DFT results

[mBJ] B-Ta2O5 in C2/c (remark: doubtful): directional harmonic mean hole mass ⟨1/m_h*⟩⁻¹ = 3.810 m_e
[DFT-PBEsol] Ti2W in Cmmm: formation energy = 0.03 eV atom⁻¹
[DFT-PBE] In3PAsBi in Pm, (001) plane strained biaxially by +1.6%: lattice constant a = 7.901 Å, b = 4.526 Å, unit-cell edge length c = 10.90 Å, ρ = 5.620 g/cc, mean nearest-neighbour (NN) spacing = 2.699 Å, shortest bond length from Bi to its first coordination sphere = 2.898 Å
[PET-OMat-S+D3(BJ) (machine-learned potential)] In2ScN3 in Cmc21: bulk modulus B = 130 GPa
[DFT-PBE] KLaZr2O6 in P4/mmm (remark: doubtful: it includes the strain energy of another functional's geometry): formation energy = -3.18 eV atom⁻¹
[r²SCAN+D3(BJ)] Ga4Te3Se in P3m1: lattice constant a = 3.998 Å, unit-cell edge length c = 16.74 Å, ρ = 5.306 g/cc, mean nearest-neighbour (NN) spacing = 2.521 Å
[SevenNet-0 (machine-learned potential)] BC2P in P2221, uniaxially strained by -3.6% along [100] (remark: doubtful: it relaxed to a cell whose proportions differ from the given one's by over 8%): strain energy per atom = 8.506 meV atom⁻¹, tension-positive uniaxial stress = -9.026 GPa
[DFT (LDA)] Ag2PbPBr in Cmmm (remark: without LO-TO splitting): maximum zone-center phonon frequency (no LO-TO splitting) = 338 cm⁻¹
[DFT-PBE] Zn3SO2 in Cmc21, under biaxial strain of +1.5% in the (001) plane, other dimensions fixed: CBM effective mass = 0.15 m_e
[PBE+D3(BJ)] BiAsSe2Te in R3m: directional harmonic mean hole mass ⟨1/m_h*⟩⁻¹ = 0.161 m_e, isotropic shear modulus μ (Hill approximation) = 27.08 GPa, modulus of elasticity (Hill average) = 67.05 GPa, c11 = 91.19 GPa, c12 = 26.63 GPa
[PBE0] rhombohedral LaAlO3 in R-3c, uniaxially strained by +1.5% along [11-20]: calculated bandgap = 5.97 eV [expt.: unstrained LaAlO3 (R-3c): band gap 5.6 eV (single crystal, optical measurement)]
[DFT-HSE06] Al2GaN3 in P3m1: calculated E_g (direct) = 4.449 eV [expt.: Al2GaN3 (alloy, P63mc): band gap 4.87 eV (film, optical transmittance and reflectance)]